First-principles data

Crystal & Symmetry & Functional & Result & expt. \\
\hline
rock-salt LaN & Fm-3m & r2SCAN meta-GGA & modulus of elasticity in shear 71.9 GPa; elastic modulus (E) 183 GPa; Poisson's ratio ν 0.27; mass density 6.80 g/cc; bulk modulus 132 GPa; Ranganathan–Ostoja-Starzewski anisotropy index 0.01 & density = 6.73 g/cm³, bulk modulus = 135.5 GPa (powder, high-pressure XRD) \\
Y2Ir5InB2 & P4/mbm & r2SCAN meta-GGA & lightness in the CIE L*a*b* color space 77; color coordinate a* -2; CIE b* 3; C* 3 & - \\